Computed values

PbSnO3 (lead metastannate) in Pm-3m, #221, on the lattice of PbTiO3 by PBEsol → computed electronic band gap 2.80 eV [measured: unstrained PbSnO3 (Fd-3m): band gap 2.8 eV (powder, UV-vis diffuse reflectance)]
Ta2Nb2VC5 in Imm2, #44 by PBEsol (remark: doubtful: it includes the strain energy of another functional's geometry) → E_f -0.60 eV per atom
AgY3S3TeSe in P-6 by PBEsol → E_f -1.15 eV per atom
TiTa2NbCo8 in P3m1, #156 by PBE → density of electronic states g(E) within roughly 0.4 eV on either side of the Fermi level 1.409 states/eV per atom, spin polarisation in the vicinity of the Fermi level -7.70 %, maximum atom-resolved spin moment 0.591 μ_B
beta-caesium chloride by PBEsol → static dielectric constant 6.0 [measured: CsCl (Pm-3m): static permittivity 6.95]
Hg2SSe in Pmc2_1, #26 by Stillinger-Weber (force field) → bulk modulus B0 59 GPa
rocksalt chromium mononitride in Fm-3m, #225 by PBEsol (remark: not the ground state) → elastic modulus C12 79.78 GPa, elastic modulus C44 62.90 GPa, maximum atom-resolved spin moment 1.931 μ_B, polycrystalline Poisson's ratio ν (Hill average) 0.289, longitudinal wave velocity of the polycrystalline aggregate 6.973 km s⁻¹, polycrystalline transverse sound velocity 3.800 km s⁻¹ [measured: ordered moment 2.4 μB (for Cr, in the orthorhombic phase below the Néel point, by neutron diffraction); CrN (Fm-3m): Poisson's ratio 0.22 (film)]
SnSi3CGe3 in Cm, +1.5% biaxial strain in the (010) plane by PET-OMAD-S (machine-learned potential) → strain energy 4.287 meV atom⁻¹, average in-plane normal stress (+ tensile, − compressive) 2.287 GPa